tetragonal cadmium gallium selenide (P-42m)
functional: DFT (PBEsol)
average volume per atom: 25 Å3/atom
observed: CdGa2Se4 (I-4): volume 25.28 Å³/atom (diffraction)

tetragonal BaYAu2 (P4/mmm)
functional: AM05
average volume per atom: 26 Å3/atom